Simulation summary

PBE+D3(BJ) run on SnVS2Te2 (space group P-6m2, hexagonal) finished: calculated E_gap = 0.00 eV
PET-OMAD-S (machine-learned potential) run on zirconium nitride (space group P6_3/mmc, hexagonal), +1.5% (0001) biaxial strain (remark: without LO-TO splitting) finished: highest optical phonon frequency at Γ = 631 cm⁻¹
HSE06@PBE run on WMoSe2Te2 (space group P3m1), +2.25% shear strain between [11-20] and [0001] finished: calculated E_gap = 0.97 eV
DFT-PBE run on nickel (space group Fm-3m, cubic), -1% (111) biaxial strain finished: average volume per atom = 10.9 Å^3/atom; vs expt.: unstrained Ni (Fm-3m): volume 10.94 Å³/atom (293 K, diffraction)
WC run on Y3AlN4 (space group Cmmm, orthorhombic), Immm chemical order, 42% hetero-pairs (remark: doubtful: it includes the strain energy of another functional's geometry) finished: formation energy = -1.77 eV per atom
PET-MAD-S 1.6 (machine-learned potential) run on Ni3SnPbS2 (space group R-3m, rhombohedral), +1% (0001) biaxial strain finished: average volume per atom = 17.3 Å^3/atom
r2SCAN+rVV10 run on PbPtS4 (space group P-3m1) (remark: doubtful: it relaxed to a cell whose proportions differ from the given one's by over 8%) finished: average volume per atom = 21.2 Å^3/atom
MACE-MPA-0 (machine-learned potential) run on SrSnO2 (space group R3m, rhombohedral) (remark: without LO-TO splitting) finished: highest optical phonon frequency at Γ = 484 cm⁻¹
DFT-PBEsol run on TaSnTe4, 2D slab, biaxially strained in plane by +2% finished: energy relative to the unstrained structure = 6.731 meV atom⁻¹, average in-plane stress σ_2D (+ tensile, − compressive) = 1.097 N/m
SCAN run on chromium tribromide, 2D slab (remark: doubtful: it includes the strain energy of another functional's geometry) finished: formation energy = -1.26 eV per atom
DFT-PBEsol run on Ga2Al2P3As (space group Amm2, orthorhombic) finished: average volume per atom = 20.9 Å^3/atom
PET-MAD-S 1.6 (machine-learned potential) run on WTi3Si4 (space group Pmm2, orthorhombic) finished: VRH shear modulus G = 61.22 GPa, aggregate Young's modulus Y (VRH) = 161.4 GPa, VRH Poisson's ratio = 0.318, v_L (polycrystal) = 6.061 km/s, polycrystalline transverse sound velocity = 3.130 km/s, θ_D from the mean sound velocity = 426.8 K